First-principles data

* ordered Ga0.5Al0.5N (No. 156): SevenNet-l3i5+D3(BJ) (machine-learned potential) cell volume per atom 11 Å³ per atom
* GeSi3Sn2 (No. 44), under uniaxial strain of -1% in the [010] direction: GFN1-xTB (tight binding) cell volume per atom 25 Å³ per atom
* La3TaO7 (Cmmm): vdW-DF-cx theoretical band gap 3.5 eV [experimental value: La3TaO7 (orthorhombic weberite, Cmcm): band gap 4.6 eV]
* L10 FePt (P4/mmm), -1.6% biaxial strain in the (001) plane: PBE net spin moment 1.6 μB/atom [experimental value: unstrained FePt (P4/mmm): net moment 1.7 μB/atom]
* ordered CuCl0.5I0.5 (No. 166): PBEsol+D3(BJ) (remark: doubtful: it includes the strain energy of another functional's geometry) formation energy from the elements -0.2 eV/atom
* ThGeSe (I4/mmm): PBEsol crystal density 9.101 g cm⁻³, mean nearest-neighbour (NN) spacing 2.940 Å, a 4.018 Å, c-axis length 17.35 Å, avg. NN distance at the Se site (9 neighbors) 3.258 Å [experimental value: ThGeSe (P4/nmm): density 8.75 g/cm³ (experimental density)]
* CuNaS4Y2 (No. 63), under uniaxial strain of -0.75% in the [001] direction: MACE-MPA-0+D3(BJ) (machine-learned potential) strain energy 0.334 meV per atom, σ (uniaxial, tension positive) -0.685 GPa
* ordered W0.5Mo0.5Te2 (No. 187): r2SCAN+rVV10 CBM effective mass 0.46 m_0
* GaInSSe (No. 187), -2% biaxial strain parallel to (0001): HSE06@PBE theoretical min. direct gap 1.755 eV
* CaHfO6SrZr (No. 216): RPBE theoretical band gap 3.6 eV
* Hf4ZrSe10 (P-3m1), +2.4% biaxial strain in the (0001) plane, other dimensions held: PBE+D3(BJ) mean nearest-neighbour (NN) spacing 2.691 Å, minimum first-shell distance around Hf 2.688 Å, longest Hf–neighbour distance in the first coordination sphere 2.688 Å
* tetragonal KNbO3: PBEsol+D3(BJ) (remark: without LO-TO splitting) highest Γ-point phonon frequency 578 cm-1 [experimental value: KNbO3 (orthorhombic perovskite, Amm2): highest zone-centre phonon 600 cm⁻¹ (ceramic, 300 K, Raman)]
* CdHg5Te6 (No. 5): PBE (remark: doubtful: it includes the strain energy of another functional's geometry) formation energy from the elements -0.1 eV/atom
* AlO4Ta (No. 36), -0.75% biaxial strain parallel to (001): PET-OMat-S (machine-learned potential) cell volume per atom 12 Å³ per atom [experimental value: unstrained AlO4Ta (C2/m): volume 11.73 Å³/atom (diffraction)]
* Ge2Si (P3m1), +0.75% uniaxial strain along [11-20]: GFN1-xTB (tight binding) strain energy 0.398 meV per atom, σ (uniaxial, tension positive) 0.745 GPa
* MgCd5S6 (P3m1), on the lattice of MgCd5Se6: PBEsol theoretical band gap 1.0 eV
* SnO2 (P-3m1): PBE+D3(BJ) cell volume per atom 14 Å³ per atom [experimental value: SnO2 (P42/mnm): volume 11.91 Å³/atom (diffraction)]
* IrPtSi2 (No. 31): r2SCAN+SOC density of states N(E) averaged over approximately EF ± 0.2 eV 0.122 states/eV per atom
* AsBi2Sb3Se4Te5, free-standing 2D crystal, +1.2% uniaxial strain along the shortest lattice vector: LDA resulting in-plane strain in the transverse direction -0.304 %
* CCu2Mg2O (No. 160): SevenNet-0 (machine-learned potential) (remark: without LO-TO splitting) highest Γ-point phonon frequency 579 cm-1
* Na3VO4 (I-42m): r2SCAN cell volume per atom 15 Å³ per atom
* Cu2GaInO4 (No. 10), -3% [100] uniaxial strain, lateral dimensions fixed: B3LYP theoretical min. direct gap 2.748 eV
* AlGaIn2N8Sc4 (No. 8), under uniaxial strain of +3% in the [010] direction: PBEsol cell volume per atom 11 Å³ per atom
* Li3O4Ta (No. 31), under uniaxial strain of +0.5% in the [001] direction: HSE06 theoretical band gap 7.0 eV [experimental value: unstrained Li3O4Ta (alloy, Fm-3m): band gap 4.65 eV]
* Hf5N8Si (No. 216): PBEsol (remark: doubtful) static relative permittivity 72
* Co2PdRuSi8 (No. 123): PBE formation energy from the elements -0.4 eV/atom
* Nb2ReTi (No. 10): PBEsol lowest optical-branch frequency at the BZ center (negative for an imaginary mode) 147.3 cm-1
* KEuHfNbO6 (P42/mmc): SevenNet-0 (machine-learned potential) Hill shear modulus 92.41 GPa, E_Hill 233.9 GPa, highest Gamma-point phonon wavenumber of the calculated cell 834.2 cm-1, E − E(F-43m ordering) 4.543 meV per atom, ν (Hill average) 0.266, polycrystalline P-wave velocity 6.560 km s⁻¹
* MoSe2, free-standing 2D crystal, biaxial strain ε∥ = -1%: PBEsol theoretical min. direct gap 1.702 eV
* Cs2O12SrV4 (No. 123), under uniaxial strain of -3% in the [001] direction: PBEsol CBM effective mass 2.17 m_0
* ReS4V, free-standing 2D crystal: PW91 theoretical min. direct gap 1.321 eV
* PtS4Sn (No. 10), -2% biaxial strain parallel to (001): PBE+D3(BJ) longest S–neighbour distance in the first coordination sphere 2.567 Å, strain perpendicular to the (001) plane 0.905 %